Calculations on HfZrO4 (hafnium zirconium oxide) [Pmn21] with DFT-PBE yield a formation energy of -3.4 eV/atom. Calculations on ZrTa3Si2 (zirconium tantalum silicide) [Pmc21] with DFT-PBE yield a formation energy of -0.6 eV/atom. With DFT-r2SCAN, we obtain for AlF3 (aluminum fluoride) [Pm-3m] a formation energy of -3.9 eV/atom. In the lab, AlF3 (R-3c) shows a formation enthalpy of -1510 kJ/mol (298 K, Kubaschewski thermochemical tables). Calculations on TaV3N4 [R-3m] with PET-OMat-S (machine-learned potential) yield a formation energy of -1.0 eV/atom. Calculations on Li2BrI [R3m] with DFT-PBEsol yield a formation energy of -1.5 eV/atom. Calculations on TaN [P-62m] with MACE-MPA-0 (machine-learned potential) yield a formation energy of -1.0 eV/atom. As measured, TaN (hexagonal) has a formation enthalpy of -251 kJ/mol (298 K). With DFT-PBEsol, we obtain for ScAlN2 (scandium aluminum nitride) [C2/m] a formation energy of -1.6 eV/atom. Calculations on Fe2RuCd [Fm-3m] with SevenNet-l3i5 (machine-learned potential) yield a formation energy of 0.3 eV/atom. Calculations on Ni3Pd [Fm-3m] with revPBE yield a formation energy of 0.1 eV/atom. With DFT-PBEsol, we obtain for intermetallic CoAuAg2 [Pmm2] (spins ferromagnetic) a formation energy of 0.3 eV/atom. Calculations on cubic double perovskite Ba2ScTaO6 with DFT (LDA) (remark: doubtful: it includes the strain energy of another functional's geometry) yield a formation energy of -3.7 eV/atom. Calculations on NaCuInS3 (sodium copper indium sulfide) [Imm2] with PET-MAD-S 1.6 (machine-learned potential) yield a formation energy of -0.6 eV/atom.